compound	space group	system	theory	remark	result	observed
TaNbN	#129	-	SevenNet-0 (machine-learned potential)	-	Voigt–Reuss–Hill shear modulus 46.56 GPa; Young's modulus (Voigt–Reuss–Hill average) 127.9 GPa; elastic constant C$_{11}$ 318.5 GPa; elastic constant C$_{12}$ 223.6 GPa; elastic constant C$_{13}$ 159.6 GPa; elastic constant C$_{33}$ 136.5 GPa	-
Hf3Ge	Pm-3n	-	PET-OMat-S (machine-learned potential)	-	bulk elastic modulus 107 GPa	-
CSi$_{11}$	#156	-	SevenNet-l3i5 (machine-learned potential)	-	bulk elastic modulus 94 GPa	-
ordered Ba$_{0.5}$Sr$_{0.5}$Hf$_{0.5}$Ti$_{0.5}$O$_{3}$	#8	+2% uniaxial strain along [001], other dimensions held	r²SCAN	-	uniaxial stress (+ tensile, − compressive) 6.260 GPa	-
L12 NbRu$_{3}$	-	at 7.5 GPa	MACE-MPA-0 (machine-learned potential)	-	cell volume per atom 14.6 Å3/atom	-
YOBiS2	P4/nmm	-	PBE+D3(BJ)	-	bulk elastic modulus 72 GPa	-
molybdenum monoarsenide	#194	-	MACE-MPA-0 (machine-learned potential)	-	cell volume per atom 16.0 Å3/atom	-
PtNiSi$_{2}$	#26	-	PET-OMat-S (machine-learned potential)	-	cell volume per atom 13.7 Å3/atom	-
NaCl-type indium(II) telluride	-	at 3 GPa	GGA-PBEsol	-	calculated E$_{g}$ 0.00 eV	InTe (tetragonal TlSe-type, I4/mcm) at ambient pressure: band gap 0.4 eV (77 K, scanning tunnelling spectroscopy)
Sn$_{2}$ZnO$_{3}$	#129	-	rev-vdW-DF2	-	length of lattice vector a 3.906 angstrom; cell parameter along the c axis 13.63 angstrom; crystallographic density D$_{x}$ 5.603 g/cm^3; mean nearest-neighbour distance 2.174 angstrom	-
ordered GaSe$_{0.25}$S$_{0.75}$	#156	-	PBE+D3(BJ)	-	calculated lowest direct bandgap 1.334 eV	-
Hg$_{2}$AgF$_{3}$	#164	-	GGA-PBE	-	cell volume per atom 16.0 Å3/atom	-
ordered Hf$_{0.5}$Zr$_{0.5}$O$_{2}$	#65	-	GGA-PBE	-	cell volume per atom 13.0 Å3/atom	-
ordered In$_{0.5}$Ga$_{0.5}$As	#39	-0.5% uniaxial strain along [001]	PET-OMat-S (machine-learned potential)	-	cell volume per atom 26.6 Å3/atom	-
Ca$_{2}$CrO$_{4}$	#139	+1.5% biaxial strain in the (001) plane	GGA-PBE	-	N(E) within ~0.2 eV of E$_{F}$ 0.411 states/eV per atom; spin polarization near E$_{F}$ 97.16 %; largest local magnetic moment (spin contribution) 1.820 μB; strain energy E$_{s}$ 4.440 meV per atom; average in-plane normal stress (+ tensile, − compressive) 3.874 GPa	-
Ge$_{2}$BiGaTe$_{5}$	#156	+3% uniaxial strain along [1-100], other dimensions held	r2SCAN+rVV10	-	uniaxial stress (+ tensile, − compressive) 1.059 GPa	-
Ga4Al3N7	R3m	-	GGA-PBEsol	-	cell volume per atom 11.0 Å3/atom	-
ordered W$_{0.5}$Mo$_{0.5}$S$_{2}$	#12	-	HSEsol	-	calculated E$_{g}$ 1.30 eV	W0.5Mo0.5S2 (alloy, P63/mmc): band gap 1.4 eV (photoluminescence at ambient conditions)
CaZnSeTe	R3m	at 3 GPa	GGA-PBEsol	-	cell volume per atom 23.2 Å3/atom	-
Ta2MoSe8	Cmmm	-	vdW-DF-cx	-	cell volume per atom 29.4 Å3/atom	-
SnZrO$_{3}$	#160	+0.5% biaxial strain in the (0001) plane	GGA-PBE	-	calculated lowest direct bandgap 2.756 eV	-
Sn$_{2}$Si$_{2}$SO$_{7}$	#8	-	r²SCAN	-	average electron effective mass 0.33 mₑ	-
BaHgO$_{2}$	#166	+2.4% uniaxial strain along [1-100], other dimensions held	GGA-PBE	-	strain energy E$_{s}$ 2.227 meV per atom; uniaxial stress (+ tensile, − compressive) 1.358 GPa	-
V$_{3}$B$_{4}$	#71	-1.6% biaxial strain in the (001) plane	MACE-MPA-0 (machine-learned potential)	-	cell volume per atom 8.4 Å3/atom	unstrained V3B4 (Immm): volume 8.52 Å³/atom (diffraction)
WMoS$_{3}$O	#38	-	r²SCAN	-	N(E) within ~0.4 eV of E$_{F}$ 0.534 states/eV per atom	-
Co$_{3}$NiSi$_{8}$	#166	-	PET-OMAD-S (machine-learned potential)	-	cell volume per atom 12.6 Å3/atom	-
cubic Laves phase Au$_{2}$Na	-	-	MACE-MPA-0 (machine-learned potential)	without LO-TO splitting	top zone-centre optical mode 175 cm^-1	-
ordered WS$_{1.5}$Te$_{0.5}$	#26	-	PBE+D3(BJ)	without LO-TO splitting	top zone-centre optical mode 412 cm^-1	-
CuPt-ordered In$_{0.5}$Al$_{0.5}$P	-	-	WC	-	calculated lowest direct bandgap 1.317 eV	In0.5Al0.5P (alloy, F-43m): smallest direct gap 2.61 eV (film, 6e+17 carriers per cm³, p-type cladding layer in laser structure, photoreflectance)
Sr$_{2}$FeOsO$_{6}$	#225	-	PET-OMat-S (machine-learned potential)	without LO-TO splitting	top zone-centre optical mode 784 cm^-1	-
Na$_{2}$Ti$_{2}$Sb$_{2}$O	#139	-1.2% biaxial strain in the (001) plane	GGA-PBEsol	-	calculated E$_{g}$ 0.00 eV	-
TiTaN2	P3m1	+2.4% biaxial strain in the (0001) plane	r²SCAN	-	cell volume per atom 12.9 Å3/atom	-